ordered Sn₀.₁₂₅Si₀.₈₇₅ [R3m] by PBE => atomic volume 22.2 Å3/atom
rock-salt HfN [Fm-3m], +2% uniaxial strain along [001] by optB86b-vdW => atomic volume 11.7 Å3/atom [experiment: unstrained HfN (Fm-3m): volume 11.53 Å³/atom (diffraction)]
GaN, ε_[0001] = -2%, uniaxial by GFN1-xTB (tight binding) => atomic volume 12.8 Å3/atom [experiment: unstrained GaN (P63mc): volume 11.52 Å³/atom (diffraction)]
cristobalite-type BAsO₄ [I4̄], at a pressure of 2.5 GPa by LDA => atomic volume 10.7 Å3/atom [experiment: BAsO4 (I-4) at ambient pressure: volume 11.26 Å³/atom (diffraction)]
ordered Zn₀.₇₅Cd₀.₂₅Se [P4̄3m] by PBEsol => atomic volume 23.8 Å3/atom
Ta₂TiC₃ [I4/mmm] by PBEsol => atomic volume 10.6 Å3/atom
ZrMoC [I4₁md] by optB88-vdW => atomic volume 14.8 Å3/atom
rock-salt BaSe [Fm3̄m] by rev-vdW-DF2 => atomic volume 35.9 Å3/atom [experiment: volume 35.94 Å³/atom (diffraction)]
Cu₃AlGa₂O₆ [C2/m] by PBEsol => atomic volume 10.6 Å3/atom
L21 NbRu₂Al by PBEsol => atomic volume 14.4 Å3/atom [experiment: volume 14.43 Å³/atom (diffraction)]
InAl₂PAs₂ [I4̄m2], (001) in-plane biaxial strain of +1.5% by PET-OMat-S (machine-learned potential) => atomic volume 24.7 Å3/atom
Zr₂Ni [I4/mcm] by r2SCAN => atomic volume 18.3 Å3/atom [experiment: volume 18.47 Å³/atom (diffraction)]
TiNbRu2 [P4/mmm] by PBEsol => atomic volume 14.8 Å3/atom
hexagonal Li3Sb [P63/mmc] by BLYP+D3(BJ) => atomic volume 17.2 Å3/atom [experiment: volume 19.88 Å³/atom (diffraction)]
K₂Pt [Fm3̄m] by LDA => atomic volume 32.0 Å3/atom
wurtzite CdTe [P6₃mc], at a pressure of 1.5 GPa by LDA => atomic volume 31.6 Å3/atom [experiment: CdTe (F-43m) at ambient pressure: volume 34.01 Å³/atom (diffraction)]